Simulation summary

AgCe2S4 (Fdd2)
functional: r2SCAN meta-GGA
atomic volume: 23.4 A^3/atom

C15H12N4O2 (P-1)
functional: r2SCAN+rVV10
atomic volume: 9.7 A^3/atom

BaGeNa2Te4 (I-42m)
functional: r2SCAN+rVV10
atomic volume: 32.2 A^3/atom

La10Sb3Te3 (P-62m)
functional: r2SCAN+rVV10
plasma frequency: 2.66 eV
RMS Fermi velocity: 3.67 ×10⁵ m/s
ρλ: 28.3 ×10⁻¹⁶ Ω m²
minimum unscreened plasma frequency: 2.10 eV
largest intraband plasma frequency: 3.52 eV
ρλ product along the best axis: 17.6 ×10⁻¹⁶ Ω m²

Ag2Br3ClHg (Cm)
functional: r2SCAN+rVV10
mean Bader basin volume V_Bader of Ag: 19.5 Å^3
mean Bader basin volume V_Bader of Hg: 21.4 Å^3
mean Bader basin volume V_Bader of Br: 31.2 Å^3
mean Bader basin volume V_Bader of Cl: 28.3 Å^3

GeS3SeZr (Cmc2_1)
functional: r2SCAN+rVV10
me* along a: 0.32 mₑ
conduction-band effective mass along b: 1.4 mₑ
electron m* (∥ c): 2.6 mₑ

HfMnNb2 (Immm)
functional: r2SCAN meta-GGA
DOS(EF) (with SOC): 0.70 per eV per atom
E_coh (SOC): 5.45 eV per atom

Au4CeZn2 (I4/mmm)
functional: r2SCAN meta-GGA
Ce 5d PDOS at EF (states/eV/Ce atom): 0.87
Ce 4f PDOS at EF (states/eV/Ce atom): 0.85
Au 5d PDOS at EF (states/eV/Au atom): 0.063
Zn 3d PDOS at EF (states/eV/Zn atom): 0.005

Sc5ZrAu6 (Immm)
functional: r2SCAN meta-GGA
abs(m_spin) on Zr (SOC): 0.56 μ_B

S3Sb3Se (P-1)
functional: r2SCAN+rVV10
elastic modulus c11: 42.3 GPa
elastic modulus c12: 6.2 GPa
elastic modulus c13: 4.8 GPa
elastic modulus c22: 29.8 GPa
elastic modulus c23: 15.9 GPa
elastic modulus c33: 31.3 GPa

Hf2P7Ru12 (P-6)
functional: r2SCAN meta-GGA
nearest-neighbour bond length d(Ru–P): 2.22 Å
nearest-neighbour bond length d(Hf–P): 2.89 Å

Ag2CdS4Si (I-42m)
functional: r2SCAN meta-GGA
hole effective mass in the ab plane: 0.78 mₑ

AlSc3Te6 (Cmc2_1)
functional: HSE06 hybrid DFT
calculated E_gap: 1.37 eV

C7H4BrN (P2_1/c)
functional: r2SCAN meta-GGA
r²SCAN energy gap without spin-orbit interaction: 3.74 eV

F2O6P2Pu (C2/m)
functional: r2SCAN+rVV10 shifted to the HSE06 gap
optical absorption edge at 1 μm⁻¹ (direct transitions only): 3.46 eV
calculated absorption onset energy minus bandgap: 0.47 eV
optical absorption edge at 10 μm⁻¹ (direct transitions only): 4.71 eV
α_direct at λ = 589 nm: 0.00 per μm
maximum theoretical PV efficiency for a 0.5-micrometer-thick absorber (direct absorption only): 1.2 %

PSiTe2Y4 (P2/m)
functional: r2SCAN+rVV10
elastic modulus c46: 19.6 GPa

H2K3O6Os (P2_1/m)
functional: HSE06 hybrid DFT
calculated direct gap Eg^dir: 2.17 eV

Eu(CO3)F (C2)
functional: r2SCAN meta-GGA
c-axis hole mass mh,c: 5.6 mₑ
effective mass of holes in the b direction: 23 mₑ

Al12Ru4Y3 (P6_3/mmc)
functional: r2SCAN meta-GGA
saturation magnetization: 0.027 T
spin polarisation at the Fermi level: 4 %

BCuPt2 (Cmcm)
functional: r2SCAN meta-GGA
formation energy: -0.26 eV per atom

PPd8Zn2 (P4/mmm)
functional: r2SCAN meta-GGA
colour parameter L*: 82
redness (a*): 1
CIELAB b*: 4
C*ab: 4

cordylite (BaC4Ce2FNaO12)
functional: HSE06 hybrid DFT
calculated direct gap Eg^dir: 4.64 eV

manganese iodine boracite (F-43c)
functional: r2SCAN+U
atomic volume: 9.7 A^3/atom
measured: Mn3B7O13I (Pca21): volume 9.79 Å³/atom (diffraction)

B10FeY2 (Pbam)
functional: r2SCAN meta-GGA
mean Bader basin volume V_Bader of Y: 13.9 Å^3
mean Bader basin volume V_Bader of Fe: 10.7 Å^3
mean Bader basin volume V_Bader of B: 8.9 Å^3